First-principles data

r²SCAN predicts that Co1 K2 S3 (space group C2/m) has a net magnetic moment μ of 0.00 μB per atom.
r²SCAN gives Sb1 Sn1 Ti2 (space group P6̄m2) a volumetric mass density of 6.28 g/cm3, an energy relative to competing phases of 97 meV/atom, an E_coh per atom of 4.16 eV atom⁻¹ and a density of states at the Fermi level of 0.63 per eV per atom.
r²SCAN+U gives LiHg2TiF6 (space group P-1) a volumetric mass density of 5.26 g/cm3 and an energy relative to competing phases of 14 meV/atom.
PBEsol+DMFT at 600 K with no U on the anions, paramagnetic gives MnHf(BO3)2 (space group R-3) (double counting: following, kelvin: 600) a DMFT spectral gap in the paramagnetic state of 4.0 eV, a DMFT long-time local moment along one axis in the paramagnetic state, maximum over sites of 4.8 Bohr magnetons and a maximum instantaneous local moment along a single axis (DMFT) of 4.85 Bohr magnetons.
Measurements on BaAuSb (P63/mmc) find a volume of 30.26 Å³/atom (293 K, diffraction). r²SCAN+rVV10 predicts that BaAuSb (space group P63/mmc) has a V/N of 30.6 Å³ per atom.
r²SCAN gives Co4 Li1 O8 (space group F4̄3m) a calculated band gap Eg of 0.00 eV.
r²SCAN gives Na1 P1 Pd2 (space group R3̄m) a volumetric mass density of 5.90 g/cm3, an E_coh per atom of 3.54 eV atom⁻¹ and a density of states at the Fermi level of 0.542 per eV per atom.
r²SCAN predicts that Cd2 Te3 Tl2 (space group Imm2) has an E_f of -0.45 eV atom⁻¹.
r²SCAN predicts that Ag4 F4 K1 (space group C2/m) (NM calculation) has an E_f of -1.41 eV atom⁻¹.
r²SCAN predicts that L10 MnGa (space group P4/mmm) has a rigidity modulus of 68.7 GPa and an E-modulus of 168 GPa.
r²SCAN predicts that B2 Ir1 Pt1 (space group P6̄m2) has a V/N of 11.3 Å³ per atom.
r²SCAN+rVV10 gives H3 O7 P1 U1 (space group P2₁) a net magnetic moment μ of 0.00 μB per atom.